DFT results

Within DFT-HSE06, RhPS [Pca2_1] is found to have a calculated lowest direct bandgap of 2.56 eV, a density ρ of 6.18 g/cm^3 and a formation energy ΔE_cp relative to the most competing phases of -226 meV/atom. As measured, RhPS (pyrite type) has a density of 6.14 g/cm³ (298 K, X-ray density).
AlPS4 (aluminum thiophosphate) [P-42c] was studied in DFT-HSE06, where its calculated lowest direct bandgap equals 3.62 eV.
Rb2ZnTiO4 [I-4] was studied in DFT-HSE06, where its calculated lowest direct bandgap equals 5.50 eV.
ilmenite-type magnesium metagermanate [R-3] was studied in DFT-HSE06, where its calculated lowest direct bandgap equals 6.08 eV. In experiments on MgGeO3 (Pbca), the optical gap is 5.68 eV (polycrystal, 295 K, diffuse reflectance).
Within DFT-HSE06, Li4SrN2 [I4_1/amd] is found to have a calculated lowest direct bandgap of 2.08 eV.
Within DFT-r2SCAN, LiAgMoO4 [Imma] is found to have a calculated lowest direct bandgap of 2.67 eV.
Within DFT-r2SCAN, ThMgAs2 [R-3m] is found to have a calculated lowest direct bandgap of 1.45 eV.
Within HSE06+D3, 4H-SnSe2 [P63mc] is found to have a calculated lowest direct bandgap of 1.29 eV, a density ρ of 6.21 g/cm^3 and a formation energy ΔE_cp relative to the most competing phases of -63 meV/atom. Measurements on SnSe2 (P-3m1) find a smallest direct gap of 1.62 eV (optical measurement). Measurements on SnSe2 (trigonal, P-3m1) find a density of 6.01 g/cm³.